FeInCaF6 [P3m1, no. 156] by DFT-r2SCAN => enthalpy of formation -2.8 eV per atom
Ca2OSe [I-42d, no. 122] by DFT (LDA) (remark: doubtful: it includes the strain energy of another functional's geometry) => enthalpy of formation -2.5 eV per atom
Al4Ir5Hf [P4/mmm, no. 123] by r2SCAN+SOC => enthalpy of formation -1.0 eV per atom
Ba3SrSn2S8 [C2] by DFT-HSE06 => enthalpy of formation -1.6 eV per atom
Hf3TiCN3 [Pmm2] by DFT-HSE06 (remark: doubtful: it includes the strain energy of another functional's geometry) => enthalpy of formation -1.6 eV per atom
TaZr2Ge6 [C222] by vdW-DF3-opt1 => enthalpy of formation -0.5 eV per atom
Au2Cs6IBr3 [C2, no. 5] by WC (remark: doubtful: it includes the strain energy of another functional's geometry) => enthalpy of formation -1.3 eV per atom
Fr2Ag5AuS4 [C2/m] by BEEF-vdW => enthalpy of formation -0.5 eV per atom
Sn4CdZn3Sc4 [Imm2, no. 44] by PET-OMAD-S (machine-learned potential) => enthalpy of formation -0.5 eV per atom
AlWV [Cmcm, no. 63] by PET-OMat-S (machine-learned potential) => enthalpy of formation -0.1 eV per atom
half-Heusler PdMgSb by r2SCAN-L => enthalpy of formation -0.6 eV per atom
Mg5CuY [P4/mmm, no. 123] by PET-OMat-S (machine-learned potential) => enthalpy of formation 0.0 eV per atom
defect chalcopyrite cadmium thioaluminate by RPA@r2SCAN => enthalpy of formation -1.3 eV per atom
HfTiSe2Te2 [P3m1] by rVV10 => enthalpy of formation -0.9 eV per atom
MnScLiNaSe4 [P2/m, no. 10] by r2SCAN+rVV10 (remark: doubtful: it includes the strain energy of another functional's geometry) => enthalpy of formation -1.4 eV per atom
SnTiLu [P4/nmm, no. 129] by r2SCAN+SOC => enthalpy of formation -0.6 eV per atom
PdPtTi6 [Pm-3, no. 200] by rev-vdW-DF2 => enthalpy of formation -0.5 eV per atom
KRhTe2 [P-3m1] by r2SCAN+D3(BJ)-ATM => enthalpy of formation -0.8 eV per atom
Rh3Pd [P4/mmm, no. 123] by DFT-HSE06 (remark: doubtful: it includes the strain energy of another functional's geometry) => enthalpy of formation 0.1 eV per atom
BeCdSi2Bi4 [I-4] by PET-OMat-S (machine-learned potential) => enthalpy of formation 0.3 eV per atom
Sn2InAu2Sb [P-4m2, no. 115] by r2SCAN+SOC (remark: doubtful: it includes the strain energy of another functional's geometry) => enthalpy of formation -0.1 eV per atom
ZnLi2GeTe4 [I-42m, no. 121] by MS-PBEl (remark: doubtful: it includes the strain energy of another functional's geometry) => enthalpy of formation -0.5 eV per atom
B1 barium selenide by DFT-PBEsol => enthalpy of formation -2.1 eV per atom [expt.: formation enthalpy = -89 kcal/mol (298.15 K)]
AlFeCo2 [P4/mmm, no. 123] by DFT-PBEsol => enthalpy of formation -0.3 eV per atom [expt.: AlFeCo2 (alloy, Pm-3m): formation enthalpy = -90 kJ/mol (298 K, high-temperature direct synthesis calorimetry)]